First-principles data

HfTe2Se (space group P2_1/m, #11) | HSE06+D3(BJ) | density of states within about 0.4 eV of the Fermi level: 0.173 states/eV per atom | energy of mixing from HfSe3 and HfTe3 in the P21/m structure: -7.949 meV/atom
Mg-Ga-Sn compound Mg4GaSn (space group P4/mmm, #123) | HSE06 hybrid DFT | volume: 24.3 Å³/atom
sodium cadmium tin sulfide Na2CdSnS4 (space group I-4, #82) | OFR2 | volume: 25.8 Å³/atom
gallium aluminum nitride Ga2AlN3 (space group I-4m2, #119), (110)-plane biaxial strain: -2.25% | HSE06 hybrid DFT | calculated band gap: 3.85 eV [observed: Ga2AlN3 (alloy, P63mc): band gap 4.09 eV (film, photoluminescence peak)]
MgGeSe2 (space group P-3m1) | r2SCAN meta-GGA | lattice constant a: 3.923 Å | lattice constant c: 6.573 Å | density: 4.832 g/cm³ | mean distance to the nearest neighbour: 2.775 Å
K2CaTiS4 (space group P2/m) | GGA-PBEsol | volume: 22.8 Å³/atom
Ca2MgO3 (space group Immm) | GW (G₀W₀@r²SCAN) | calculated smallest direct gap: 6.428 eV
PrSF (space group P4/nmm, #129) | PBEsol+SOC | largest spin moment on one atom: 1.861 μB | largest orbital moment on one atom, in size: 1.639 μB
Ni-Cu-Ag-Al compound Ni4CuAgAl6 (space group C2/m, #12) | GGA-PBEsol | calculated band gap: 0.00 eV
lead mercury sulfide PbHg4S5 (space group Imm2, #44) | r2SCAN meta-GGA | hole mass (harmonic mean over directions): 1.832 m_e
Sr3As2 (strontium arsenide) (space group P-3m1, #164) | HSE06 hybrid DFT (remark: doubtful: it relaxed to a cell whose proportions differ from the given one's by over 8%) | calculated smallest direct gap: 1.729 eV | hole mass (harmonic mean over directions): 0.474 m_e
TiNi2Al (space group P4/mmm) | PET-OMat-S (machine-learned potential) | volume: 12.9 Å³/atom